Ca2Cu in Pnma was studied in r2SCAN, where its density of states within about 0.4 eV of the Fermi level equals 0.715 states/eV per atom.
Within PBE, sinoite (Si2N2O) (uniaxially strained by -1% along [001]) is found to have a volume of 12.1 Å³ per atom. In the lab, unstrained Si2N2O (Cmc21) shows a volume of 11.76 Å³/atom (diffraction).
ZrGa3 in I4/mmm was studied in PBEsol, where its calculated band gap equals 0.00 eV.
Within PET-OMAD-S (machine-learned potential), GaAlP2 in R3m is found to have a volume of 20.3 Å³ per atom.